Calculated properties

1. AcSi [Cmcm]: r2SCAN+rVV10 ΔHf -0.7 eV per atom
2. HfPt₅Al₂(116) slab [I4/mmm, No. 139]: r2SCAN meta-GGA E_surf 1.6 J/m2
3. HfNbC₂ [P6₃/mmc, No. 194]: r2SCAN meta-GGA bulk modulus B0 276 GPa
4. anatase TiO2 [I41/amd]: r2SCAN meta-GGA ΔHf -3.3 eV per atom; vs lab value: formation enthalpy = -938.7 kJ/mol (298 K, NIST-JANAF thermochemical tables)
5. Pd7Te2 [R-3]: DFT-LDA bulk modulus B0 170 GPa
6. BaZrP₂ [P6₃/mmc, No. 194]: HSE06 hybrid DFT computed bandgap 0.0 eV
7. TiVN₂ [R3̄m, No. 166]: r2SCAN meta-GGA max. atomic moment 1.40 μB, saturation magnetisation μ_0M_s 0.00 T, abs(P(EF)) 0.00 %, lowest energy among non-FM spin configurations, referenced to FM -197 meV per magnetic atom
8. Ruddlesden-Popper Sr₂ZrO₄ [I4/mmm, No. 139]: HSE06 hybrid DFT computed bandgap 4.7 eV
9. NaBeN [P6₃/mmc, No. 194]: r2SCAN meta-GGA net spin moment 0.0 μB/atom
10. LaPdGa [Pnma, No. 62]: r2SCAN meta-GGA bulk modulus B0 84 GPa
11. Ba₃₂Ti₇SiN₃₂(010) slab [P1, No. 1]: r2SCAN meta-GGA (remark: may be polar) E_surf 0.6 J/m2
12. Hf₂ReN₅ [Pnnm, No. 58]: r2SCAN+rVV10 ΔHf -1.1 eV per atom